| Formula | Space group | System | Theory | Remark | Result | measured |
|---|---|---|---|---|---|---|
| W$_3$GeSi$_5$ | #8 | under biaxial strain of +2.4% in the (001) plane | DFT-PBEsol | - | density of states within about 0.2 eV of the Fermi level 0.156 states/eV per atom; energy relative to the unstrained cell 23.82 meV/atom; mean in-plane stress, positive in tension 11.17 GPa | - |
| CoNiGeSi | #25 | under biaxial strain of -2% in the (100) plane | DFT-r2SCAN | doubtful: the average over energy may be far from the value at the Fermi level itself, and can even change the other way | density of states within about 0.2 eV of the Fermi level 0.534 states/eV per atom | - |
| RuBC | #186 | - | LAK | - | density of states within about 0.2 eV of the Fermi level 0.553 states/eV per atom | - |
| ThCo5 | P6/mmm | - | DFT-r2SCAN | - | density of states within about 0.2 eV of the Fermi level 1.089 states/eV per atom; spin polarisation near the Fermi level -77.40 %; largest spin moment on one atom 1.706 μB | ordered moment = 1.16 μB (for Co, magnetization) |
| CuSnO$_2$ | #99 | under biaxial strain of -1.2% in the (001) plane | PBE+D3(BJ) | doubtful | density of states within about 0.2 eV of the Fermi level 0.306 states/eV per atom; mean Fermi velocity 4.217 10⁵ m/s; mean in-plane stress, positive in tension -2.549 GPa | - |
| Ba$_2$SbTaO$_6$ | #123 | at p = 8 GPa | DFT-PBE | doubtful | density of states within about 0.2 eV of the Fermi level 0.132 states/eV per atom | - |
| fluorite-type Al2Cu | Fm-3m | at 10 GPa | DFT-r2SCAN | - | density of states within about 0.2 eV of the Fermi level 0.258 states/eV per atom; mean Fermi velocity 11.96 10⁵ m/s | - |
| NbSn2S5Se | P3m1 | - | DFT (LDA) | - | density of states within about 0.2 eV of the Fermi level 0.290 states/eV per atom | - |